Calculated properties

[r2SCAN+rVV10] Rb3Cu2Sn2Cl13 (Pmm2): volume = 26.0 Å³ per atom
[HSEsol] CsGeI2Cl (Cm, #8): volume = 39.1 Å³ per atom
[PBE+U] manganic fluoride (R-3, #148): volume = 14.4 Å³ per atom; vs measured: MnF3 (C2/c): volume = 12.55 Å³/atom (diffraction)
[DFT (PBE)] TaScSr2O6 (I4/m, #87): volume = 13.4 Å³ per atom